DFT results

Within rVV10, trigonal SiSe$_2$ [P-3m1, no. 164] is found to have a frequency of the lowest Γ-point optical mode (negative values denote imaginary frequencies) of 121.3 cm-1. orthorhombic TiMo$_2$Si$_3$ [Amm2, no. 38] (ε_[010] = -0.75%, uniaxial) was studied in DFT-PBEsol, where its V/N equals 14.0 Å3/atom. Pb3ZnS4 [P4/mmm] was studied in HISS, where its θ$_D$ from elastic constants equals 221.3 K. tetragonal CdNaKTe$_2$ [I-4m2, no. 119] was studied in r2SCAN+D3(BJ), where its m$_h$* (harmonic average over directions) equals 0.524 m_e. Within optB88-vdW, Ag2TeI6 [R-3] is found to have a m$_h$* (harmonic average over directions) of 0.974 m_e. Within DFT-PBEsol, tetragonal ordered Hg$_{0.25}$Cd$_{0.75}$S [P-4m2, no. 115] (fixed HgZn$_3$S$_4$ cell) is found to have an avg. NN distance r$_{NN}$ of 2.373 Å and a mean Cd-site bond distance (CN = 4) of 2.370 Å. Within SevenNet-0 (machine-learned potential), rhombohedral ordered In$_{0.5}$Al$_{0.5}$N [R-3m, no. 166] (pressurized to 5 GPa) is found to have a V/N of 10.4 Å3/atom. tetragonal Pd$_3$ScAl$_2$ [P4/mmm, no. 123] was studied in r2SCAN+SOC, where its V/N equals 15.3 Å3/atom. Within DFT-r2SCAN, tetragonal AgCs$_5$Cl$_4$ [I4/mmm, no. 139] (ε_[001] = +1.6%, uniaxial) is found to have a calculated E$_g$^dir of 1.683 eV. In2Se [P-3m1] (-0.5% biaxial strain in the (11-20) plane) was studied in DFT-r2SCAN, where its DOS near E$_F$ (about ±0.2 eV) equals 0.289 states/eV per atom, its mean magnitude of the group velocity on the Fermi surface equals 8.486 10⁵ m/s, its elastic strain energy equals 0.275 meV/atom and its half-trace of the in-plane stress tensor (compression negative) equals -0.330 GPa. tetragonal BiMgBaF [P4/nmm, no. 129] ((001)-plane biaxial strain: -2%) was studied in DFT-r2SCAN, where its ε(0) equals 14.4. cristobalite-type BAsO$_4$ [I-4, no. 82] (+2.4% equibiaxial strain in (110), other strain components zero) was studied in RS-DDH, where its calculated energy gap equals 8.20 eV. Within DFT-HSE06, Ti3Nb2Au [P4/mmm] is found to have a calculated energy gap of 0.00 eV. tetragonal NbTaGeSi$_3$ [P4mm, no. 99] was studied in DFT-r2SCAN, where its lattice constant a equals 3.295 Å, its c-axis lattice parameter equals 8.272 Å, its D$_{calc}$ equals 7.962 g cm⁻³, its avg. NN distance r$_{NN}$ equals 2.696 Å and its average bond length from Nb to its 10 closest atoms equals 2.734 Å. rhombohedral HfSnO$_3$ [R3m, no. 160] ((0001)-plane biaxial strain: -3%) was studied in PET-OMAD-S (machine-learned potential), where its elastic strain energy equals 23.48 meV/atom and its half-trace of the in-plane stress tensor (compression negative) equals -8.928 GPa. Within PET-OMat-S (machine-learned potential), CaAuSi [P-6m2] is found to have an enthalpy of formation of -0.67 eV atom⁻¹. monoclinic ThLi$_2$K$_2$O$_4$ [C2/m, no. 12] (-2.25% equibiaxial strain in (001), other strain components zero) was studied in PET-MAD-S 1.6 (machine-learned potential), where its elastic strain energy equals 7.117 meV/atom and its half-trace of the in-plane stress tensor (compression negative) equals -3.373 GPa. tetragonal AlPd$_2$Ta [P4/mmm, no. 123] ((001)-plane biaxial strain: +2%) was studied in MS0, where its V/N equals 15.0 Å3/atom. monoclinic AlNO$_4$ [P2$_1$, no. 4] was studied in DFT-PBEsol, where its frequency of the lowest Γ-point optical mode (negative values denote imaginary frequencies) equals 67.15 cm-1, its mean clamped-ion dielectric constant equals 2.724 and its long-wavelength refractive index n$_∞$ averaged over polarisation directions equals 1.650. Within SCAN+rVV10, tetragonal CuBaTe$_2$ [I-4m2, no. 119] is found to have an enthalpy of formation of -0.96 eV atom⁻¹. trigonal ZrCs$_2$Cl$_6$ [P-3m1, no. 164] was studied in DFT-PBEsol, where its C33 equals 19.74 GPa, its C44 equals 4.14 GPa, its ν (Hill average) equals 0.284, its longitudinal wave speed c$_L$ in a polycrystal equals 2.507 km s⁻¹, its shear sound speed (polycrystalline) equals 1.378 km s⁻¹ and its θ$_D$ from elastic constants equals 146.9 K. Within DFT-r2SCAN, Zn7S2Se3Te2 [R3m] is found to have a D$_{calc}$ of 5.136 g cm⁻³, an avg. NN distance r$_{NN}$ of 2.429 Å, a lattice constant a of 4.046 Å, a c-axis lattice parameter of 69.36 Å and a mean Zn-site bond distance (CN = 4) of 2.481 Å. Within OFR2, cubic SnAu$_4$In$_3$ [Im-3m, no. 229] (remark: doubtful: it includes the strain energy of another functional's geometry) is found to have an enthalpy of formation of -0.06 eV atom⁻¹. Within DFT-HSE06, hexagonal CuPdLa$_2$Ge$_2$ [P-6m2, no. 187] (ε_[1-100] = +2.4%, uniaxial) is found to have a V/N of 22.9 Å3/atom. tetragonal Sn$_2$ZnBeAs$_4$ [I-42m, no. 121] was studied in DFT (LDA) (remark: doubtful: the gap is so narrow that the bands may be crossed or inverted), where its calculated energy gap equals 0.08 eV. Within DFT-HSE06, Nb4VCrC2N4 [Cm] (-3% biaxial strain in the (100) plane) is found to have a DOS near E$_F$ (about ±0.4 eV) of 0.242 states/eV per atom, an elastic strain energy of 44.31 meV/atom and a half-trace of the in-plane stress tensor (compression negative) of -24.83 GPa. Within DSH, monoclinic TiSnO$_3$ [P2$_1$/m, no. 11] ((010)-plane biaxial strain: +2.4%) is found to have a calculated energy gap of 3.88 eV. Measurements on unstrained TiSnO3 (R-3) find a band gap of 1.82 eV (powder, diffuse reflectance). Within LDA (VWN), W2Si [I4/mcm] is found to have a DOS near E$_F$ (about ±0.2 eV) of 0.604 states/eV per atom. rhombohedral HfBi$_2$CaO$_6$ [R3, no. 146] ((0001)-plane biaxial strain: -1.2%) was studied in MACE-MPA-0 (machine-learned potential) (remark: without LO-TO splitting), where its highest-frequency Γ mode without LO–TO splitting equals 627 cm-1. Within PET-OMAD-S (machine-learned potential), cubic Laves phase Cr$_2$Ta (ε_[111] = +2%, uniaxial) is found to have a V/N of 13.5 Å3/atom. Experiment gives unstrained Cr2Ta (P63/mmc) a volume of 14.11 Å³/atom (diffraction). orthorhombic Zn$_2$BeO$_3$ [Cmc2$_1$, no. 36] was studied in PET-OMat-S (machine-learned potential), where its V/N equals 10.3 Å3/atom. Within rVV10, Zr2TiSe3H3I3 [Cm] is found to have a bulk modulus of 43 GPa.